DFT results

Formula  Symmetry  Case  measured  Functional  Remark  Result
wurtzite BeSe  P63mc  +3% biaxial strain in the (11-20) plane  -  PBEsol on HSE06 bands + spin-orbit coupling  doubtful  electron mobility at 300 K (mean over directions) 201.0 cm²/(V s); electron mobility at 300 K (in the strained plane, on average) 243.8 cm²/(V s); electron mobility at 300 K (normal to the strained plane) 115.3 cm²/(V s)
Si2CGe  No. 122  -0.75% biaxial strain in the (001) plane  -  PBEsol on HSE06 bands + spin-orbit coupling  -  electron mobility at 300 K (mean over directions) 2067 cm²/(V s); electron mobility at 300 K (in the strained plane, on average) 2912 cm²/(V s); electron mobility at 300 K (normal to the strained plane) 376.6 cm²/(V s); hole mobility at 300 K (mean over directions) 60.30 cm²/(V s); hole mobility at 300 K (in the strained plane, on average) 60.24 cm²/(V s); hole mobility at 300 K (normal to the strained plane) 60.42 cm²/(V s)
AlCdAsSe  No. 160  -3% biaxial strain in the (0001) plane  -  PBEsol on HSE06 bands + spin-orbit coupling  -  electron mobility at 300 K (mean over directions) 1110 cm²/(V s); electron mobility at 300 K (in the strained plane, on average) 971.9 cm²/(V s); electron mobility at 300 K (normal to the strained plane) 1385 cm²/(V s); hole mobility at 300 K (mean over directions) 176.3 cm²/(V s); hole mobility at 300 K (in the strained plane, on average) 227.0 cm²/(V s); hole mobility at 300 K (normal to the strained plane) 74.98 cm²/(V s)
Sb2S2Te  No. 166  -0.75% biaxial strain in the (0001) plane  -  PBEsol on HSE06 bands + spin-orbit coupling  -  electron mobility at 300 K (mean over directions) 139.2 cm²/(V s); electron mobility at 300 K (in the strained plane, on average) 190.2 cm²/(V s); electron mobility at 300 K (normal to the strained plane) 37.22 cm²/(V s); hole mobility at 300 K (mean over directions) 26.62 cm²/(V s); hole mobility at 300 K (in the strained plane, on average) 26.10 cm²/(V s); hole mobility at 300 K (normal to the strained plane) 27.68 cm²/(V s)
4H-carborundum  -  -  electron mobility = 400 cm²/(V s) (4H, 1e+18 carriers per cm³, approximate value), electron mobility = 1000 cm²/(V s) (4H, in the basal plane), electron mobility = 1000 cm²/(V s) (4H, along c), hole mobility = 120 cm²/(V s) (4H, 300 K, maximum)  PBEsol on HSE06 bands + spin-orbit coupling  -  electron mobility at 300 K (mean over directions) 1245 cm²/(V s); electron mobility at 300 K (in the basal plane) 1175 cm²/(V s); electron mobility at 300 K (along c) 1385 cm²/(V s); electron mobility at 300 K (in the strained plane, on average) 1175 cm²/(V s); electron mobility at 300 K (normal to the strained plane) 1385 cm²/(V s); hole mobility at 300 K (mean over directions) 126.9 cm²/(V s)
ordered MgSe0.5Te0.5  No. 160  -1.2% biaxial strain in the (0001) plane  -  PBEsol on HSE06 bands + spin-orbit coupling  -  electron mobility at 300 K (mean over directions) 331.9 cm²/(V s); electron mobility at 300 K (in the strained plane, on average) 318.2 cm²/(V s); electron mobility at 300 K (normal to the strained plane) 359.3 cm²/(V s); hole mobility at 300 K (mean over directions) 39.02 cm²/(V s); hole mobility at 300 K (in the strained plane, on average) 57.54 cm²/(V s); hole mobility at 300 K (normal to the strained plane) 1.978 cm²/(V s)
zinc blende cadmium(II) sulfide  -  +4.5% shear strain between [110] and [001]  unstrained CdS (P63mc): hole mobility = 0.005 m²/(V s) (300 K, pure); unstrained CdS (sphalerite, F-43m): electron mobility = 20 cm²/(V s)  PBEsol on HSE06 bands + spin-orbit coupling  -  electron mobility at 300 K (mean over directions) 410.3 cm²/(V s); hole mobility at 300 K (mean over directions) 40.58 cm²/(V s)
Mg3CaO4  Cmmm  -  -  PBEsol on HSE06 bands + spin-orbit coupling  -  electron mobility at 300 K (mean over directions) 180.3 cm²/(V s)
AuSr2N  No. 166  -  -  PBEsol on HSE06 bands + spin-orbit coupling  -  electron mobility at 300 K (mean over directions) 296.9 cm²/(V s); electron mobility at 300 K (in the basal plane) 355.9 cm²/(V s); electron mobility at 300 K (along c) 178.9 cm²/(V s)
GaLiC  No. 216  -  -  PBEsol on HSE06 bands + spin-orbit coupling  -  electron mobility at 300 K (mean over directions) 518.0 cm²/(V s); hole mobility at 300 K (mean over directions) 194.7 cm²/(V s)
ordered ZnGe0.5Si0.5N2  No. 6  -  -  PBEsol on HSE06 bands + spin-orbit coupling  -  electron mobility at 300 K (mean over directions) 571.2 cm²/(V s); hole mobility at 300 K (mean over directions) 35.63 cm²/(V s)
ordered Mg0.5Zn0.5Te  No. 160  -0.75% biaxial strain in the (0001) plane  -  PBEsol on HSE06 bands + spin-orbit coupling  -  electron mobility at 300 K (mean over directions) 703.1 cm²/(V s); electron mobility at 300 K (in the strained plane, on average) 758.7 cm²/(V s); electron mobility at 300 K (normal to the strained plane) 591.8 cm²/(V s); hole mobility at 300 K (mean over directions) 91.64 cm²/(V s); hole mobility at 300 K (in the strained plane, on average) 118.6 cm²/(V s); hole mobility at 300 K (normal to the strained plane) 37.80 cm²/(V s)
Al2GaP3  No. 156  at 4 GPa  -  PBEsol on HSE06 bands + spin-orbit coupling  -  electron mobility at 300 K (mean over directions) 510.5 cm²/(V s); electron mobility at 300 K (in the basal plane) 506.8 cm²/(V s); electron mobility at 300 K (along c) 517.8 cm²/(V s); hole mobility at 300 K (mean over directions) 147.6 cm²/(V s); hole mobility at 300 K (in the basal plane) 174.5 cm²/(V s); hole mobility at 300 K (along c) 93.82 cm²/(V s)
ZB gallium(III) arsenide  -  +0.75% shear strain between [110] and [001]  unstrained GaAs (F-43m): electron mobility = 8000 cm²/(V s) (295 K, Hall mobility); unstrained GaAs (zincblende, F-43m): hole mobility = 400 cm²/(V s) (300 K, pure)  PBEsol on HSE06 bands + spin-orbit coupling  -  electron mobility at 300 K (mean over directions) 9531 cm²/(V s); hole mobility at 300 K (mean over directions) 463.4 cm²/(V s)
ordered Ga0.5Al0.5N  No. 160  +1.2% biaxial strain in the (0001) plane  Ga0.5Al0.5N (alloy, P63mc): electron mobility = 33.6 cm²/(V s) (film, doped, 1.4e+18 carriers per cm³, 295 K, Hall mobility, van der Pauw Hall effect); Ga0.5Al0.5N (alloy, wurtzite, P63mc): hole mobility = 2.7 cm²/(V s) (film, 2.2e+17 carriers per cm³, p-type, Mg-doped, on AlN/sapphire template)  PBEsol on HSE06 bands + spin-orbit coupling  -  electron mobility at 300 K (mean over directions) 1268 cm²/(V s); electron mobility at 300 K (in the strained plane, on average) 1328 cm²/(V s); electron mobility at 300 K (normal to the strained plane) 1149 cm²/(V s); hole mobility at 300 K (mean over directions) 33.45 cm²/(V s); hole mobility at 300 K (in the strained plane, on average) 49.26 cm²/(V s); hole mobility at 300 K (normal to the strained plane) 1.846 cm²/(V s)
BaKSb  No. 216  -  -  PBEsol on HSE06 bands + spin-orbit coupling  -  electron mobility at 300 K (mean over directions) 175.4 cm²/(V s)
MgCaTe2  No. 166  -3.6% biaxial strain in the (0001) plane  -  PBEsol on HSE06 bands + spin-orbit coupling  -  electron mobility at 300 K (mean over directions) 96.54 cm²/(V s); electron mobility at 300 K (in the strained plane, on average) 76.86 cm²/(V s); electron mobility at 300 K (normal to the strained plane) 135.9 cm²/(V s); hole mobility at 300 K (mean over directions) 94.43 cm²/(V s); hole mobility at 300 K (in the strained plane, on average) 120.8 cm²/(V s); hole mobility at 300 K (normal to the strained plane) 41.66 cm²/(V s)
wurtzite zinc(II) oxide  -  +6.75% shear strain between [0001] and [1-100]  unstrained ZnO (wurtzite, P63mc): electron mobility = 200 cm²/(V s) (bulk)  PBEsol on HSE06 bands + spin-orbit coupling  -  electron mobility at 300 K (mean over directions) 338.0 cm²/(V s)
AgBa2As  No. 166  -  -  PBEsol on HSE06 bands + spin-orbit coupling  -  electron mobility at 300 K (mean over directions) 124.1 cm²/(V s); electron mobility at 300 K (in the basal plane) 123.3 cm²/(V s); electron mobility at 300 K (along c) 125.7 cm²/(V s)
half-Heusler ScPdSb  F-43m  +0.5% biaxial strain in the (001) plane  -  PBEsol on HSE06 bands + spin-orbit coupling  -  electron mobility at 300 K (mean over directions) 98.61 cm²/(V s); electron mobility at 300 K (in the strained plane, on average) 115.2 cm²/(V s); electron mobility at 300 K (normal to the strained plane) 65.45 cm²/(V s); hole mobility at 300 K (mean over directions) 623.7 cm²/(V s); hole mobility at 300 K (in the strained plane, on average) 631.2 cm²/(V s); hole mobility at 300 K (normal to the strained plane) 608.7 cm²/(V s)
ordered Mg0.5Zn0.5O  No. 156  -  -  PBEsol on HSE06 bands + spin-orbit coupling  -  electron mobility at 300 K (mean over directions) 200.5 cm²/(V s); electron mobility at 300 K (in the basal plane) 225.4 cm²/(V s); electron mobility at 300 K (along c) 150.7 cm²/(V s)
silver aluminum disulfide  No. 115  -  -  PBEsol on HSE06 bands + spin-orbit coupling  -  electron mobility at 300 K (mean over directions) 347.9 cm²/(V s); electron mobility at 300 K (in the basal plane) 342.1 cm²/(V s); electron mobility at 300 K (along c) 359.4 cm²/(V s); hole mobility at 300 K (mean over directions) 14.61 cm²/(V s); hole mobility at 300 K (in the basal plane) 11.25 cm²/(V s); hole mobility at 300 K (along c) 21.34 cm²/(V s)
B3 magnesia  -  -  MgO (Fm-3m): electron mobility = 10 cm²/(V s)  PBEsol on HSE06 bands + spin-orbit coupling  -  electron mobility at 300 K (mean over directions) 186.3 cm²/(V s)
ScGaCO  R-3m  -  -  PBEsol on HSE06 bands + spin-orbit coupling  -  electron mobility at 300 K (mean over directions) 62.41 cm²/(V s); electron mobility at 300 K (in the basal plane) 93.59 cm²/(V s); electron mobility at 300 K (along c) 0.067 cm²/(V s); hole mobility at 300 K (mean over directions) 188.5 cm²/(V s); hole mobility at 300 K (in the basal plane) 280.4 cm²/(V s)
Al2InN3  No. 164  -  -  PBEsol on HSE06 bands + spin-orbit coupling  -  electron mobility at 300 K (mean over directions) 466.4 cm²/(V s); electron mobility at 300 K (in the basal plane) 446.7 cm²/(V s); electron mobility at 300 K (along c) 505.7 cm²/(V s); electron mobility at 300 K (along the stress) 446.7 cm²/(V s); electron mobility at 300 K (across the stress, on average) 476.2 cm²/(V s); hole mobility at 300 K (mean over directions) 47.03 cm²/(V s)
ordered LiBeP0.5As0.5  No. 99  -  -  PBEsol on HSE06 bands + spin-orbit coupling  doubtful  electron mobility at 300 K (mean over directions) 241.6 cm²/(V s); electron mobility at 300 K (in the basal plane) 328.1 cm²/(V s); electron mobility at 300 K (along c) 68.66 cm²/(V s); hole mobility at 300 K (mean over directions) 116.5 cm²/(V s); hole mobility at 300 K (in the basal plane) 140.1 cm²/(V s); hole mobility at 300 K (along c) 69.33 cm²/(V s)
CaAl2P2  R-3m  -  -  PBEsol on HSE06 bands + spin-orbit coupling  -  electron mobility at 300 K (mean over directions) 150.4 cm²/(V s); electron mobility at 300 K (in the basal plane) 205.8 cm²/(V s); electron mobility at 300 K (along c) 39.55 cm²/(V s); hole mobility at 300 K (mean over directions) 389.8 cm²/(V s); hole mobility at 300 K (in the basal plane) 204.8 cm²/(V s); hole mobility at 300 K (along c) 759.7 cm²/(V s)
ScGaAl2N4  Pm  at 16 GPa  -  PBEsol on HSE06 bands + spin-orbit coupling  -  electron mobility at 300 K (mean over directions) 350.2 cm²/(V s)
CdLiKO2  No. 156  -  -  PBEsol on HSE06 bands + spin-orbit coupling  -  electron mobility at 300 K (mean over directions) 92.53 cm²/(V s); electron mobility at 300 K (in the basal plane) 94.58 cm²/(V s); electron mobility at 300 K (along c) 88.41 cm²/(V s)
NaRbTe  No. 129  -  -  PBEsol on HSE06 bands + spin-orbit coupling  -  electron mobility at 300 K (mean over directions) 96.39 cm²/(V s); electron mobility at 300 K (in the basal plane) 95.64 cm²/(V s); electron mobility at 300 K (along c) 97.87 cm²/(V s)
AlY3N4  No. 166  -  -  PBEsol on HSE06 bands + spin-orbit coupling  -  electron mobility at 300 K (mean over directions) 442.9 cm²/(V s); electron mobility at 300 K (in the basal plane) 452.0 cm²/(V s); electron mobility at 300 K (along c) 424.6 cm²/(V s); hole mobility at 300 K (along c) 340.2 cm²/(V s)
Zn3S2Se  No. 160  +4.5% biaxial strain in the (0001) plane  -  PBEsol on HSE06 bands + spin-orbit coupling  -  electron mobility at 300 K (mean over directions) 399.2 cm²/(V s); electron mobility at 300 K (in the strained plane, on average) 399.4 cm²/(V s); electron mobility at 300 K (normal to the strained plane) 399.0 cm²/(V s); hole mobility at 300 K (mean over directions) 29.52 cm²/(V s); hole mobility at 300 K (in the strained plane, on average) 37.18 cm²/(V s); hole mobility at 300 K (normal to the strained plane) 14.20 cm²/(V s)